formula  space group  system  functional  result  lab value
ZrPtGe  F4̄3m  -  DFT-PBEsol  directionally averaged hole effective mass (harmonic mean) 0.392 m₀; Voigt–Reuss–Hill shear modulus 64.78 GPa; modulus of elasticity (Hill average) 170.9 GPa; elastic constant C11 222.1 GPa; elastic constant C12 125.2 GPa  -
K₂PdC₂  P3̄m1  -  r2SCAN+D3(BJ)-ATM  calculated minimum direct band gap 1.624 eV  smallest direct gap = 2.55 eV (powder, diffuse reflectance)
ordered PdGe₀.₅Si₀.₅  Pmc2₁  (001) biaxial strain, ε = +3%  SCAN  electronic DOS in a window of about ±0.2 eV centered on the Fermi energy 0.264 states/eV per atom  -
Ba₂SnTe₄  I4/mmm  -  MACE-MPA-0 (machine-learned potential)  volume per atom 41.6 Å³/atom  -
W₆AlSiC₄  P6̄m2  in the unit cell of Ti₆AlSiC₄  DFT-PBEsol  average nearest-neighbor distance ⟨dNN⟩ 2.220 angstrom; average W-site bond length (first coordination sphere) 2.146 angstrom  -
MoWCo4  F-43m  -  PET-OMat-S (machine-learned potential)  volume per atom 12.0 Å³/atom  -
ordered Sn₀.₁₂₅Si₀.₈₇₅C  Cm  under an applied pressure of 3 GPa  HSE06@PBE  calculated band-gap energy 2.53 eV  -
Li₂LaCd  Fm3̄m  -  RPBE+D3  K0 29 GPa  -